## Ba5Cr5O14 (space group P-3m1, No. 164), F replacing O (F_{O}) (2-fold site), 1 of 14 replaced
DFT-PBEsol results
remark: not the ground state; doubtful
calculated widest gap near the Fermi level: 0.610 eV

## In2S3 (space group I4_1/amd, No. 141)
DD-RSH-CAM results
calculated widest gap near the Fermi level: 2.051 eV
calculated gap between filled and empty levels: 2.051 eV
expt.: band gap 2.12 eV (powder, optical characterisation)